{"formula": "Pb6C5Ge", "sg": "P3m1", "xc": "r2SCAN+rVV10", "remark": "doubtful: it includes the strain energy of another functional's geometry", "ΔHf [eV atom⁻¹]": 1.29}
{"formula": "B2 HfOs", "xc": "PBE", "remark": "doubtful", "avg. Fermi velocity vF [10⁵ m/s]": 7.020}
{"formula": "TiFeO3", "sg": "R3c", "case": "+0.8% uniaxial strain along [0001]", "xc": "PBE", "lattice parameter a [Å]": 5.101, "unit-cell parameter c [Å]": 13.93, "density [g/cm3]": 4.814, "average nearest-neighbor distance [Å]": 1.941, "d_min(Fe–first shell) [Å]": 2.055, "longest Fe bond length in the first coordination shell [Å]": 2.121, "measured": "unstrained TiFeO3 (R3c): a = 5.123, c = 13.76 Å (powder diffraction); unstrained TiFeO3 (wangdaodeite (LiNbO3 type), R3c): density 4.9 g/cm³"}
{"formula": "La2TiBiO6", "sg": "R3, #146", "xc": "PBEsol", "magnetic moment [Bohr magnetons per atom]": 0.00}
{"formula": "WMo3Se2Te6", "sg": "P3m1, #156", "xc": "rev-vdW-DF2", "directionally averaged hole effective mass (harmonic mean) [m_e]": 1.700}
{"formula": "SrOs4Sb12", "sg": "Im-3", "xc": "PBE", "calculated bandgap [eV]": 0.00, "measured": "band gap 0 eV (filled skutterudite, a metal, no gap)"}
{"formula": "Ga3Al2P4As", "sg": "Cm", "case": "+1% uniaxial strain along [001]", "xc": "HSE06@PBE", "calculated bandgap [eV]": 2.10}
{"formula": "Ba2ZrPbO6", "sg": "P4/mmm, #123", "case": "+1% uniaxial strain parallel to [001]", "xc": "SevenNet-0 (machine-learned potential)", "E_strained − E_unstrained [meV/atom]": 0.979, "σ (uniaxial, tension positive) [GPa]": 1.942}
{"formula": "In2AlAs3", "sg": "Cc", "case": "-2% biaxial strain in the (010) plane", "xc": "HSE06@PBE", "calculated smallest valence-to-conduction band gap at the same k-point [eV]": 1.094}
{"formula": "Ti2InC", "sg": "P63/mmc", "xc": "WC", "density of electronic states g(E) within roughly 0.2 eV on either side of the Fermi level [states/eV per atom]": 0.316}
{"formula": "InB2Sb2As", "sg": "P3m1, #156", "case": "at 6 gigapascals", "xc": "r²SCAN", "cell volume per atom [Å³/atom]": 20.1}
{"formula": "Mn4GaAlP4", "sg": "C2/m, #12", "xc": "PBE", "density of electronic states g(E) within roughly 0.2 eV on either side of the Fermi level [states/eV per atom]": 0.853, "spin polarisation of the electronic states near the Fermi level [%]": -32.75, "largest atomic spin magnetic moment [μ_B]": 0.555}
{"formula": "CdHgSe2", "sg": "R3m, #160", "xc": "PBEsol", "ΔHf [eV atom⁻¹]": -0.40}
{"formula": "Sn5MgO6", "sg": "P4mm, #99", "case": "(001)-plane biaxial strain: +1.5%", "xc": "rev-vdW-DF2", "cell volume per atom [Å³/atom]": 18.2}
{"formula": "α-SnTe", "xc": "r²SCAN", "calculated bandgap [eV]": 0.00, "measured": "SnTe (rock salt, Fm-3m): band gap 0.18 eV"}
{"formula": "Fe2Co4InSi", "sg": "R-3m", "xc": "PET-OMat-S (machine-learned potential)", "elastic modulus C44 [GPa]": 65.32}